SnWO5 (I4mm) was studied in PBE (remark: without LO-TO splitting), where its top optical phonon equals 990 cm-1.
Cs4GaVAs4 (I222) was studied in PET-OMat-S (machine-learned potential) (remark: without LO-TO splitting), where its top optical phonon equals 299 cm-1.
ZnIn (Pmma) (lattice fixed to that of MgZn) was studied in CHGNet 0.3.0 (machine-learned potential) (remark: without LO-TO splitting), where its top optical phonon equals 148 cm-1.
ThB6 (Pm-3m) (biaxially strained by +1.6% in the (001) plane) was studied in MACE-MPA-0 (machine-learned potential) (remark: without LO-TO splitting), where its top optical phonon equals 1298 cm-1.
Al3As2Sb (P3m1) (+1% biaxial strain in the (10-10) plane) was studied in r2SCAN (remark: without LO-TO splitting), where its top optical phonon equals 367 cm-1.
Within SevenNet-0 (machine-learned potential), ordered Hg0.125Mg0.875S0.75Te0.25 (P3m1) (remark: without LO-TO splitting) is found to have a top optical phonon of 356 cm-1.
Within MACE-MPA-0 (machine-learned potential), WNb2CN2 (Immm) (remark: without LO-TO splitting) is found to have a top optical phonon of 582 cm-1.
Within PBEsol, tetragonal ZrO2 (remark: without LO-TO splitting) is found to have a top optical phonon of 642 cm-1. Experimentally, it has a highest zone-centre phonon of 648 cm⁻¹ (tetragonal, powder, Raman spectroscopy).
wurtzite GaN was studied in GFN1-xTB (tight binding) (remark: without LO-TO splitting), where its top optical phonon equals 462 cm-1. As measured, it has a highest zone-centre phonon of 692 cm⁻¹ (300 K, inelastic x-ray scattering).
LiSbS3 (R3c) was studied in PET-OMAD-S+D3(BJ) (machine-learned potential) (remark: without LO-TO splitting), where its top optical phonon equals 376 cm-1.
ordered Mg0.5Zn0.5SiO3 (R3) was studied in MACE-MPA-0+D3(BJ) (machine-learned potential) (remark: without LO-TO splitting), where its top optical phonon equals 771 cm-1.
Within PET-OMAD-S (machine-learned potential), stannite Cu2CdSnSe4 (-2.4% (001) biaxial strain, out-of-plane dimension fixed) (remark: without LO-TO splitting) is found to have a top optical phonon of 239 cm-1.
Within PBEsol, LaOCl (P4/nmm) (on the lattice of YOCl) (remark: without LO-TO splitting) is found to have a top optical phonon of 520 cm-1.
Within LDA, SnGe3Se2Te2 (Pm) (remark: without LO-TO splitting) is found to have a top optical phonon of 193 cm-1.
Within PBE+D3(BJ), 2H-SnS2 (biaxially strained by -2.4% in the (0001) plane) (remark: without LO-TO splitting) is found to have a top optical phonon of 352 cm-1. As measured, unstrained SnS2 (P-3m1) has a highest zone-centre phonon of 339 cm⁻¹ (single crystal, room-temperature far-infrared reflectivity).
A two-dimensional structure of BiSbSeTe2 (under an in-plane biaxial strain of -1%) was studied in PBE (remark: without LO-TO splitting), where its top optical phonon equals 168 cm-1.
Within MACE-MPA-0 (machine-learned potential), a two-dimensional structure of NbCoTe2 (under an in-plane biaxial strain of -2%) (remark: without LO-TO splitting) is found to have a top optical phonon of 255 cm-1.
SnGe3Si (R3m) was studied in PET-MAD-S 1.6 (machine-learned potential) (remark: without LO-TO splitting), where its top optical phonon equals 388 cm-1.
perovskite CsCaCl3 (+3% (110) biaxial strain, out-of-plane dimension fixed) was studied in r2SCAN+rVV10 (remark: without LO-TO splitting), where its top optical phonon equals 254 cm-1.
Within PET-OMAD-S (machine-learned potential), SiSeH2 (P4/mmm) (lattice fixed to that of SiTeH2) (remark: without LO-TO splitting) is found to have a top optical phonon of 1489 cm-1.
hexagonal diamond (C) was studied in PBEsol (remark: without LO-TO splitting), where its top optical phonon equals 1310 cm-1. In the lab, C (diamond, Fd-3m) shows a highest zone-centre phonon of 1332 cm⁻¹ (single crystal, Raman).
TaWIr2 (P4/mmm) was studied in MACE-MPA-0 (machine-learned potential) (remark: without LO-TO splitting), where its top optical phonon equals 172 cm-1.
kappa-carbide Fe3AlC was studied in rev-vdW-DF2 (remark: without LO-TO splitting), where its top optical phonon equals 692 cm-1.
Within PBE+D4, B1 AgBr (remark: without LO-TO splitting) is found to have a top optical phonon of 88 cm-1. Experiment gives it a highest zone-centre phonon of 79 cm⁻¹ (290 K, far-infrared reflection).
Cu2InAlO4 (P-3m1) was studied in PBEsol (remark: without LO-TO splitting), where its top optical phonon equals 747 cm-1.
galena (PbS) (Fm-3m) was studied in LDA (remark: without LO-TO splitting), where its top optical phonon equals 97 cm-1. Experimentally, it has a highest zone-centre phonon of 65.04 cm⁻¹ (300 K, zone-centre TO phonon).
MgSiO3 ilmenite (-1% uniaxial strain parallel to [0001]) was studied in PBEsol (remark: without LO-TO splitting), where its top optical phonon equals 781 cm-1. In the lab, unstrained MgSiO3 (R-3) shows a highest zone-centre phonon of 802 cm⁻¹ (powder, 293 K, Raman spectroscopy).
LiBaAs (P-6m2) (-1.2% biaxial strain in the (0001) plane) was studied in r2SCAN (remark: doubtful; without LO-TO splitting), where its top optical phonon equals 325 cm-1.
Ta4NiAl11 (C222) was studied in EAM (force field) (remark: doubtful: it relaxed to a cell whose proportions differ from the given one's by over 8%; without LO-TO splitting), where its top optical phonon equals 325 cm-1.
Within PET-OMAD-S (machine-learned potential), 2H-CuInO2 (P63/mmc) (+2% uniaxial strain parallel to [0001]) (remark: without LO-TO splitting) is found to have a top optical phonon of 673 cm-1. Experiment gives unstrained CuInO2 (3-layer polytype, R-3m) a highest zone-centre phonon of 678 cm⁻¹ (powder, Raman).
Within Stillinger-Weber (force field), CdHgS2 (P3m1) (-0.75% biaxial strain in the (0001) plane) (remark: without LO-TO splitting) is found to have a top optical phonon of 374 cm-1.
PbSnSSe (P4/mmm) (+2% uniaxial strain parallel to [110]) was studied in PET-OMat-S (machine-learned potential) (remark: without LO-TO splitting), where its top optical phonon equals 95 cm-1.